Computed values

HgCd2S2Se (space group P3m1)
functional: HSE
computed smallest direct gap: 0.853 eV

ordered GaSe$_{0.5}$S$_{0.5}$ (space group P6$_3$mc, No. 186), ultrathin sheet, 4 layers
functional: HSE06@PBE
computed smallest direct gap: 1.900 eV

titanium orthosilicate(010) slab (space group Cmmm, No. 65), 12.6 Å film
functional: HSE03
computed smallest direct gap: 2.305 eV

matlockite-type calcium hydride bromide, ultrathin sheet, 1 layer
functional: PBE+D3(BJ)
computed smallest direct gap: 4.254 eV

MgCd$_2$PAs(11$\bar{2}$0) slab (space group P3m1, No. 156), 8.4 Å film
functional: revPBE
computed smallest direct gap: 0.217 eV

Mg3ZnO4 (space group P4/mmm), (110) surface, 10.6 Å film
functional: HSEsol
computed smallest direct gap: 4.521 eV

B2AlP2As (space group P3m1)
functional: r2SCAN+D3(BJ)
computed smallest direct gap: 1.772 eV

theta-aluminium oxide(110) slab, 8.6 Å film
functional: GGA-PBE
computed smallest direct gap: 3.235 eV
observed: bulk Al2O3 (R-3c): band gap 8.8 eV

LiSbSe$_2$(010) slab (space group P2$_1$/m, No. 11), 8.6 Å film
functional: HSE06@PBE
computed smallest direct gap: 0.964 eV

Al3As2Bi (space group I-4m2)
functional: GGA-PBE
computed smallest direct gap: 0.603 eV

NaGeN(11$\bar{2}$0) slab (space group P6$_3$mc, No. 186), 9.3 Å film
functional: PBE+D3
computed smallest direct gap: 1.006 eV

trirutile magnesium ditantalate(001) slab, 4.6 Å film
functional: HSE06@PBE
computed smallest direct gap: 3.647 eV
observed: MgTa2O6 (P42/mnm): optical gap 4.28 eV (at an unstated temperature, from the absorption edge in transmission, on a single crystal)